Simulation summary

* ordered WS0.25Se1.5Te0.25 (space group Cm): r2SCAN (remark: doubtful: it includes the strain energy of another functional's geometry) E_form -0.56 eV atom⁻¹
* YPbPS (space group P4/mmm), -3% biaxial strain in the (001) plane: r2SCAN+rVV10 volume 23.0 Å³/atom
* ZrTiO4 (space group F-43m): PBEsol (remark: without LO-TO splitting) highest-frequency Γ mode without LO–TO splitting 972 cm-1; vs observed: ZrTiO4 (zirconium titanate, Zr/Ti disordered, Pbcn): highest zone-centre phonon 790 cm⁻¹ (powder, Raman spectroscopy)
* Re2O4Cl5 (space group P1): r2SCAN+rVV10 largest atomic spin magnetic moment 0.782 μ_B
* TiHf2S4Se2 (space group P-3m1): AM05 (remark: doubtful: it includes the strain energy of another functional's geometry) E_form -1.40 eV atom⁻¹
* ordered PtGe0.5Si0.5 (space group Pmc2_1): PBE E_form -0.54 eV atom⁻¹
* CdSn3Cu2O6 (space group P4mm): PBE+D3(BJ) magnetization M 0.02 μ_B/atom
* Pb3Zn2S3Se2 (space group Cm): PBEsol E_form -0.51 eV atom⁻¹
* Hg (space group P6/mmm): MS2 calculated band gap E_g 0.00 eV; vs observed: Hg (solid): band gap 0 eV (a metal, no gap)
* GdFe5Ge7 (space group Imm2): PBE+U largest atomic spin magnetic moment 6.940 μ_B
* InScAl2N4 (space group P3m1), at 3 GPa: r2SCAN lowest zone-centre optic mode frequency (negative when imaginary) 84.98 cm-1, mean high-frequency relative permittivity 5.308
* ordered W0.5Mo0.5S2 (space group Cc), cell parameters taken from WMoSe4: PBE0@PBE calculated band gap E_g 1.69 eV; vs observed: unstrained W0.5Mo0.5S2 (alloy, P63/mmc): band gap 1.4 eV (photoluminescence at ambient conditions)
* WReS4 (space group P-6m2), at 6 GPa: rev-vdW-DF2 volume 16.2 Å³/atom
* TiNbC2 (space group P4/mmm): revTPSS volume 10.7 Å³/atom
* Ga7PAs6 (space group R3): r2SCAN+D3(BJ) average electron effective mass 0.07 m0
* TiRu3O8 (space group P2/m), biaxially strained by -3% in the (001) plane, cell otherwise fixed: GFN1-xTB (tight binding) elastic strain energy 21.54 meV/atom, average in-plane stress (tensile positive) -11.97 GPa